First-principles data

compound; space group; system; method; remark; result; measured
Ba2Br5; Ibam; -2.25% biaxial strain in the (001) plane; PBEsol; -; average volume per atom 30.2 Å³/atom; -
HfRu2B2; I4/mmm; -; PBEsol; -; average volume per atom 11.8 Å³/atom; -
intermetallic ScV2Ga4; I4/mmm; -; r²SCAN+SOC; -; average volume per atom 15.3 Å³/atom; -
tantalum molybdenum arsenide (TaMoAs2); Imm2; -1% equibiaxial strain in (100); r2SCAN; -; bulk resistivity at room temperature 25.5 μΩ·cm; -
intermetallic Fe3CoNi; Cmcm; -; LDA; -; "electronic density of states near the Fermi level (within about 0.4 eV) 1.320 states/eV per atom; spin polarization near E_F -25.21 %; largest atomic spin magnetic moment 2.369 μ_B"; -
Au2Br3ILi6; C2; -; PBEsol; without LO-TO splitting; maximum zone-center phonon frequency (no LO-TO splitting) 357 cm⁻¹; -
intermetallic BaRhAl2; R-3m; -; AM05; -; heat of formation -0.48 eV/atom; -
lutetium palladium platinum phosphide (Lu2PdPtP2); Cm; -; HSE06; -; theoretical bandgap 0.00 eV; -
As3Ba2Fe2PRh2; C2; -; r2SCAN; without LO-TO splitting; maximum zone-center phonon frequency (no LO-TO splitting) 407 cm⁻¹; -
intermetallic Pd3Pt5; Amm2; -; PET-OMAD-S (machine-learned potential); -; Debye characteristic temperature from elastic data 224.6 K; -
cubic NZr; -; biaxially strained by +3% in the (111) plane, cell otherwise fixed; r²SCAN+D3(BJ); -; "electronic density of states near the Fermi level (within about 0.2 eV) 0.339 states/eV per atom; ⟨v_F⟩ 9.900 10⁵ m/s; Drude plasma energy ħω_p averaged over directions 8.498 eV; basal-plane Drude plasma energy ħω_p 8.485 eV; c-axis Drude plasma frequency 8.523 eV; bulk resistivity × MFP, directional mean 6.987 10⁻¹⁶ Ω m²"; NZr (Fm-3m): plasma energy 8.08 eV (film, Drude-Lorentz fit to a published dielectric function), plasma energy 7.35 eV (film, 295 K, Drude-Lorentz fit to published optical spectra)
Pb2MnTeO6; Fm-3m; -; HSE12; not the ground state; largest atomic spin magnetic moment 4.423 μ_B; -
Cl5Fr2MoO; I4mm; -; HSE06; -; average volume per atom 33.3 Å³/atom; -
intermetallic RuCu3; Pmmm; -; PBEsol; -; "polycrystalline Poisson's ratio ν (Hill average) 0.355; longitudinal sound velocity v_l (polycrystalline) 5.324 km/s; transverse elastic wave velocity in the polycrystal 2.523 km/s; Debye characteristic temperature from elastic data 369.4 K"; -
SrSi2; P4332; -; PBEsol; -; heat of formation -0.41 eV/atom; SrSi2 (I41/amd): formation enthalpy -120.9 kJ/mol (298 K, Knudsen effusion mass spectrometry and weight loss)
AgCuIn2Te4; I-42m; -2% biaxial strain in the (001) plane; PET-OMat-S (machine-learned potential); without LO-TO splitting; maximum zone-center phonon frequency (no LO-TO splitting) 171 cm⁻¹; -
MoS3TeV; P3m1; -; rVV10; -; heat of formation -0.76 eV/atom; -
aluminum scandium indium nitride (AlScIn2N4); C2/m; -; PBEsol; -; heat of formation -0.66 eV/atom; -
TlGaCl2F4; C2/m; -; r²SCAN+D3(BJ)-ATM; -; average volume per atom 16.2 Å³/atom; -
PbCdSnSe3; P3m1; on the lattice of PbCdSnS3; r2SCAN; without LO-TO splitting; maximum zone-center phonon frequency (no LO-TO splitting) 185 cm⁻¹; -
sodium indium iodide (NaInI4); I-4; -; WC; -; electron effective mass 2.54 m_e; -
L12 Ni3Pd; Pm-3m; -; MACE-MPA-0 (machine-learned potential); without LO-TO splitting; maximum zone-center phonon frequency (no LO-TO splitting) 241 cm⁻¹; -
zirconium cobalt arsenide (ZrCoAs); F-43m; +1.2% equibiaxial strain in (001); SCAN0; -; "strain energy per atom 4.943 meV per atom; mean in-plane normal stress in the tension-positive convention 4.326 GPa"; -
intermetallic BaCuSn3; I4mm; -; PBEsol; without LO-TO splitting; maximum zone-center phonon frequency (no LO-TO splitting) 178 cm⁻¹; -
Sn4PbGeS2Te4; Cm; -; PBEsol; -; "isotropic shear modulus μ (Hill approximation) 20.20 GPa; Young's modulus (Voigt–Reuss–Hill average) 51.57 GPa; highest Γ-point phonon frequency of the simulation cell 213.5 cm⁻¹; mixing energy relative to Sn2GeSTe2 and Sn2PbSTe2 in the P3m1 structure 0.933 meV per atom; polycrystalline Poisson's ratio ν (Hill average) 0.277; longitudinal sound velocity v_l (polycrystalline) 3.170 km/s"; -
intermetallic La2InCd; P4/mmm; -; PBEsol; -; bulk modulus 50 GPa; -
magnesium cadmium mercury selenide (MgCdHg2Se4); I-42m; uniaxial [100] strain of +1.6%; LDA; -; average volume per atom 27.5 Å³/atom; -
CuInTe2; Pmn21; -; r2SCAN; without LO-TO splitting; maximum zone-center phonon frequency (no LO-TO splitting) 186 cm⁻¹; -
BaBr6CsSb; P312; -; r2SCAN; -; "D_calc 3.456 g/cm³; nearest-neighbor distance averaged over all atoms 2.961 Å; lattice constant a 7.941 Å; unit-cell edge length c 7.668 Å; average nearest-neighbor distance at the 6-coordinate Ba site 3.219 Å"; -
AgAlSeTe; Cc; -; MACE-MPA-0 (machine-learned potential); -; average volume per atom 28.4 Å³/atom; -
intermetallic Li8Al; I4/mmm; in the Ag8Al lattice; SevenNet-l3i5 (machine-learned potential); without LO-TO splitting; maximum zone-center phonon frequency (no LO-TO splitting) 353 cm⁻¹; -
B3P2Sb; Imm2; uniaxial [100] strain of +1.2%; HLE16; -; theoretical bandgap 1.08 eV; -